When tetragonal gallium aluminum antimonide GaAl2Sb3 (space group I-4m2) (+0.5% uniaxial strain parallel to [001]) is calculated with GGA-PBE, the average electron effective mass is 0.07 mₑ.
We ran PET-MAD-S 1.6+D3(BJ) (machine-learned potential) on cubic perovskite BaZrO3 (ε_biax = -3% in the (001) plane) and found that its volume is 14.1 Å³ per atom. Experimentally, unstrained BaZrO3 (Pm-3m) has a volume of 14.73 Å³/atom (diffraction).
When W2Mo2S3Se5 (space group P3m1) is calculated with DFT-LDA, the volume is 18.6 Å³ per atom.
When a sheet of GaSe is calculated with PET-OMat-S (machine-learned potential), the average two-dimensional elastic modulus E2D is 63.15 N/m.